DFT results

[DFT (PBE)] trigonal ordered Ba0.5Sr0.5Si2 (P-3m1): lattice parameter along the a axis = 4.032 Å, lattice parameter c = 10.45 Å, ρ = 3.806 g/cm³, average nearest-neighbour interatomic distance = 2.706 Å
[DFT (PBE)] monoclinic Ge3 Pt7 Si5 V1 (Pm): average DOS within approximately ±0.4 eV of the Fermi level = 0.416 states/eV per atom
[DFT-LDA] hexagonal Mo1 S1 Se1 (P-6m2), (0001)-plane biaxial strain: -1%: computed energy band gap = 0.75 eV; vs experiment: Mo1 S1 Se1 (P3m1): optical gap 1.78 eV (film, 1 layer, 0 K, photoluminescence of the neutral exciton)
[DFT (PBE)] YSc2AlN4 (I4/mmm), -3.6% uniaxial strain along [001]: lattice parameter along the a axis = 4.664 Å, lattice parameter c = 8.514 Å, ρ = 4.695 g/cm³, average nearest-neighbour interatomic distance = 2.084 Å, min. Y–1NN distance = 2.308 Å, distance from yttrium to the furthest atom in its first coordination sphere = 2.332 Å